Calculated properties

At the r2SCAN level, Mg7ZnSe8 [Cmmm] (remark: without LO-TO splitting) shows a maximum zone-center phonon frequency (no LO-TO splitting) of 326 1/cm.

At the PET-OMAD-S (machine-learned potential) level, In2AlP2Bi [P3m1] shows an elastic constant C44 of 12.14 GPa.

According to LDA, Sn2HfGeSi2N8 [Pm] (-1.6% biaxial strain in the (001) plane) has a longest Ge bond length in the first coordination shell of 1.912 Å and an ε⊥ (normal to the (001) plane) of 1.133 %.

At the PBEsol level, FeTaO2S2 [P2/m] shows a net spin moment of 0.0 μ_B/atom.

According to PET-MAD-S 1.6 (machine-learned potential), Cu4ClI3 [Cm] has a K0 of 47 GPa.

According to PBEsol, ZrMoGeSi3 [Amm2] has a density of states N(E) averaged over approximately EF ± 0.2 eV of 0.399 states/eV per atom.

At the GLLB-SC level, a 2D sheet of Bi4S3Te3 (isotropic in-plane strain of +2.4%) shows a theoretical band gap of 1.0 eV.

According to PBEsol, Co2OS [P-6m2] (at 5 GPa) has a volume of 10 Å^3/atom.

At the PBE level, LiAuCu [Imma] shows a calculated density of 8.904 g/cm³, an average nearest-neighbor distance of 2.680 Å, an a of 4.937 Å, a unit-cell edge length b of 5.544 Å, a c of 7.289 Å and an average nearest-neighbor distance at the 16-coordinate Li site of 3.092 Å.

At the PBEsol level, titanium dioxide (TiO2) [P3221] (+1.6% equibiaxial strain in (0001), other strain components zero) shows a theoretical band gap of 3.3 eV. In the lab, unstrained TiO2 (phase not stated) shows a band gap of 3.2 eV (pure).

At the PBE level, Pb2GaNbO6 [P4/mmm] ((100) biaxial strain, ε = +1%) shows a theoretical band gap of 1.2 eV.

At the PBEsol level, Ta2NbC3 [P-6m2] shows a density of states N(E) averaged over approximately EF ± 0.4 eV of 0.428 states/eV per atom.

According to SCAN, Si3GeSn2 [P3m1] has a density of states N(E) averaged over approximately EF ± 0.2 eV of 0.228 states/eV per atom.

According to PET-MAD-S 1.6 (machine-learned potential), TiSi4C5 [Imm2] (remark: without LO-TO splitting) has a maximum zone-center phonon frequency (no LO-TO splitting) of 882 1/cm.

At the MACE-MPA-0 (machine-learned potential) level, FeGa2Te4 [P-42m] ((001) biaxial strain, ε = +2%) shows a volume of 32 Å^3/atom.

According to r2SCAN, SbRuFe2O6 [R3] (remark: doubtful) has a net spin moment of 0.1 μ_B/atom.

At the LDA level, CoCu2Sn [P4/mmm] shows a net spin moment of 0.0 μ_B/atom.

According to PBEsol, Ta2SiGe [Pmmm] has a density of states N(E) averaged over approximately EF ± 0.2 eV of 0.425 states/eV per atom and a ⟨vF⟩ of 7.650 10⁵ m/s.

At the PET-OMAD-S (machine-learned potential) level, NbZrN2 [P4/mmm] (remark: without LO-TO splitting) shows a maximum zone-center phonon frequency (no LO-TO splitting) of 509 1/cm.

According to SevenNet-l3i5+D3(BJ) (machine-learned potential), In2NP [Pmc21] (+1% strain applied along the [100] axis) has an energy relative to the unstrained structure of 0.432 meV/atom and an axial stress under uniaxial loading (tensile positive) of 0.690 GPa.

At the PBE+D3(BJ) level, alpha-calcium fluoride (-1.5% strain applied along the [110] axis) shows a theoretical Eg (direct) of 7.514 eV. Measurements on unstrained CaF2 (Fm-3m) find a smallest direct gap of 12.1 eV (far-UV reflectance).

According to PBEsol, a 2D sheet of tungsten ditelluride (WTe2) (uniaxial strain of +1.6% in the sheet plane, transverse to the shortest primitive vector) has an energy relative to the unstrained structure of 2.463 meV/atom and a uniaxial membrane stress (negative in compression) of 1.467 N/m.

At the PBE level, rock salt lanthanum monosulfide [Fm-3m] shows a density of states N(E) averaged over approximately EF ± 0.2 eV of 0.580 states/eV per atom and a ⟨vF⟩ of 6.880 10⁵ m/s.

At the WC level, Nb [Im-3m] shows a volume of 18 Å^3/atom. Experiment gives Nb (Im-3m) a volume of 18.07 Å³/atom (diffraction).

According to PET-OMat-S (machine-learned potential), CoPdNi2Ge4 [Pm] has a minimum optical phonon frequency ω_min at the Γ point (imaginary modes negative) of 96.50 1/cm.

At the r2SCAN level, K2NiF4-type Sr2MoO4 shows a minimum optical phonon frequency ω_min at the Γ point (imaginary modes negative) of 106.9 1/cm.

According to AM05, WC-type niobium nitride [P-6m2] has a DOS at the Fermi level of 0.116 states/eV per atom and an energy relative to the P63/mmc phase of -31.09 meV/atom.

According to LDA, a 2D sheet of chromium silicon telluride (CrSiTe3) has a net spin moment of 0.6 μ_B/atom.

According to MACE-MPA-0 (machine-learned potential), sodium antimonate (NaSbO3) [Cmcm] has a volume of 12 Å^3/atom. In the lab, NaSbO3 (R-3) shows a volume of 12.92 Å³/atom (diffraction).

According to r2SCAN, AgNiTi2F11 [C2/m] has a net spin moment of 0.1 μ_B/atom.

According to MACE-MPA-0+D3(BJ) (machine-learned potential), PbCd2I6 [R3m] (remark: without LO-TO splitting) has a maximum zone-center phonon frequency (no LO-TO splitting) of 143 1/cm.

At the r2SCAN level, B2 ScCu [Pm-3m] shows a density of states N(E) averaged over approximately EF ± 0.2 eV of 0.630 states/eV per atom and a ⟨vF⟩ of 5.387 10⁵ m/s.